DFT results

monoclinic MgCdSb₄SiBr₈ (space group Cm) by r2SCAN+rVV10 -> bulk modulus B 15 GPa
triclinic Ca₂CoMnSi₂O₁₀ (space group P1̄) by r2SCAN meta-GGA -> bulk modulus B 139 GPa
orthorhombic PbZr₂O₆ (space group Pbca) by r2SCAN meta-GGA -> bulk modulus B 160 GPa
Na2ZnSiSe3S (space group Pc) by r2SCAN+rVV10 -> bulk modulus B 25 GPa
orthorhombic Th₄Ge₃Bi (space group Pmmm) by r2SCAN+rVV10 -> bulk modulus B 90 GPa
Hg3Sb4Te4F28 (space group P-1) by r2SCAN+rVV10 -> bulk modulus B 18 GPa
Ti₂NCl₂ MXene by r2SCAN meta-GGA -> bulk modulus B 46 GPa
cubic K₃Ca₁₂Bi₄Se₃Br₉ (space group Pm3̄n) by r2SCAN meta-GGA -> bulk modulus B 30 GPa
monoclinic B₃ON₂F (space group P2₁) by r2SCAN+rVV10 -> bulk modulus B 48 GPa
KAu5 (space group P6/mmm) by r2SCAN meta-GGA -> bulk modulus B 92 GPa
TiTa2O6 (space group P42/mnm) by r2SCAN meta-GGA -> bulk modulus B 211 GPa
orthorhombic Li₂SrRuSi (space group Cmcm) by r2SCAN meta-GGA -> bulk modulus B 27 GPa
RbScF4 (space group Cmcm) by r2SCAN meta-GGA -> bulk modulus B 33 GPa
Zn(SH)2 (space group Fdd2) by r2SCAN meta-GGA -> bulk modulus B 16 GPa
tetragonal Ca₁₃Cd₄O₁₇ (space group P4/mmm) by r2SCAN meta-GGA -> bulk modulus B 101 GPa
Li2VSiO5 (space group P4/nmm) by r2SCAN meta-GGA -> bulk modulus B 114 GPa; vs experiment: bulk modulus = 99 GPa (single crystal, 295 K, high-pressure single-crystal XRD to 8.5 GPa)